Crystal & Symmetry & Case & measured & Method & Remark & Result \\
\hline
hexagonal H$_{4}$NF & - & - & - & PBEsol & - & single-crystal elastic constant C33 44.71 GPa; single-crystal elastic constant C44 5.21 GPa; polycrystalline Poisson's ratio ν (Hill average) 0.417; aggregate compressional wave velocity V$_{P}$ 6.381 km/s; polycrystalline transverse sound velocity 2.409 km/s; θ$_{D}$ from the mean sound velocity 379.0 K \\
MgSc$_{2}$O$_{4}$ & Cmce & - & - & DD-PBE0 & - & calculated E$_{g}$^dir 6.034 eV \\
TiPt$_{5}$ & Cmmm & - & - & MACE-MPA-0 (machine-learned potential) & - & formation energy from the elements -0.6 eV per atom \\
LaInO$_{3}$ & P6$_{3}$/mmc & - & - & LDA & - & calculated E$_{g}$ 2.2 eV \\
YRhNi$_{2}$ & C2/m & - & - & PBEsol+DMFT & - & calculated E$_{g}$ 0.0 eV \\
AlSbAs$_{2}$ & Cm & - & - & PBEsol+SOC & - & density of states within about 0.2 eV of the Fermi energy 0.215 states/eV per atom \\
Cr$_{2}$InGaO$_{8}$ & Imm2 & - & - & SevenNet-l3i5 (machine-learned potential) & without LO-TO splitting & highest phonon wavenumber at q = 0 (without LO–TO splitting) 667 cm^-1 \\
Zr$_{3}$C$_{2}$N & I4/mmm & - & - & SevenNet-l3i5 (machine-learned potential) & - & K$_{0}$ 236 GPa \\
TiO3 & R-3m & - & - & vdW-DF & doubtful: a missing or small moment may come from starting with too little spin, or none & density of states within about 0.4 eV of the Fermi energy 1.013 states/eV per atom; highest spin magnetic moment among all atomic sites 0.000 μ_B \\
MoAl$_{2}$ & Cmmm & - & - & LDA & - & density of states within about 0.2 eV of the Fermi energy 0.679 states/eV per atom \\
HfSi2C3 & P3m1 & - & - & PBEsol & - & volume 12 Å³/atom \\
Sc$_{5}$Ru & C2/m & - & - & r²SCAN & without LO-TO splitting & highest phonon wavenumber at q = 0 (without LO–TO splitting) 269 cm^-1 \\
In$_{2}$SnTe$_{2}$S$_{3}$ & P1 & - & - & HSE06 & doubtful: it includes the strain energy of another functional's geometry & formation energy from the elements -0.4 eV per atom \\
HfVSi2O7 & C2 & at 4.5 GPa & - & HSE06 & - & maximum distance from Si to its first-shell neighbors 1.627 Å; (V − V$_{0}$)/V$_{0}$ -2.640 % \\
GaSiO$_{3}$ & P$\bar{3}$1m & - & - & PBEsol & - & lowest zone-centre optic mode frequency (negative when imaginary) 182.9 cm^-1; average electronic part of the relative permittivity 3.553; directionally averaged long-wavelength refractive index 1.885; optical birefringence (extraordinary minus ordinary) 0.083 \\
MgIr$_{2}$Sn$_{2}$ & P$\bar{3}$m1 & biaxially strained by +1.5% in the (11$\bar{2}$0) plane & - & HISS+SOC & - & density of states within about 0.2 eV of the Fermi energy 0.322 states/eV per atom; strain-induced change in total energy 7.262 meV/atom; mean in-plane normal stress in the tension-positive convention 4.021 GPa \\
TaFePtPd & I$\bar{4}$m2 & - & - & HSEsol & - & volume 15 Å³/atom \\
CdAu$_{2}$Sn & Fm$\bar{3}$m & - & - & PBEsol & - & formation energy from the elements -0.1 eV per atom \\
MgCuAgHfTe4 & I-4 & - & - & B3PW91 & - & calculated E$_{g}$ 2.2 eV \\
ordered In$_{0.25}$Al$_{0.75}$As & I$\bar{4}$2m & - & - & PBE0 & - & highest phonon frequency at q = 0 for the cell used in the calculation 376.1 cm^-1 \\
Hf$_{4}$AsC$_{2}$S & P$\bar{6}$m2 & in the Hf$_{4}$AuC$_{2}$S lattice & - & r²SCAN & - & calculated E$_{g}$ 0.0 eV \\
2H-WSe$_{2}$ & - & - & volume 20.26 Å³/atom (diffraction) & optB88-vdW & - & volume 21 Å³/atom \\
Zr$_{3}$SeS & Cmcm & - & - & rVV10 & - & volume 21 Å³/atom \\
WRuNi$_{2}$ & I4/mmm & - & - & WC & - & volume 12 Å³/atom \\
Sn3S5Se & P31m & - & - & rVV10 & - & lowest zone-centre optic mode frequency (negative when imaginary) 60.81 cm^-1 \\
BeHg$_{2}$MgTe$_{4}$ & I$\bar{4}$ & - & - & PBEsol & - & average electron effective mass 0.09 m₀ \\
Eu$_{4}$CdSTe$_{4}$ & R3m & - & - & r²SCAN & - & formation energy from the elements -1.7 eV per atom \\
Zn$_{8}$S$_{3}$SeTe$_{4}$ & P3m1 & - & - & PBEsol & - & K$_{0}$ 59 GPa \\
Zr$_{2}$TiS$_{3}$Se$_{3}$ & P3m1 & - & - & rVV10 & doubtful: the gap is so narrow that the bands may be inverted & average electron effective mass 0.85 m₀ \\
Y$_{3}$LuNi$_{4}$Sb$_{4}$ & P$\bar{4}$3m & - & - & HSE06 & doubtful: it includes the strain energy of another functional's geometry & mixing enthalpy with respect to F$\bar{4}$3m YNiSb and F$\bar{4}$3m LuNiSb 1.406 meV/atom \\
La$_{2}$Sr$_{2}$S$_{3}$OCl$_{2}$ & Pm & - & - & PBEsol & doubtful & average electron effective mass 2.13 m₀ \\
Pb3S2Se & I4/mmm & at 2 GPa & - & PBEsol & - & lowest zone-centre optic mode frequency (negative when imaginary) 31.80 cm^-1 \\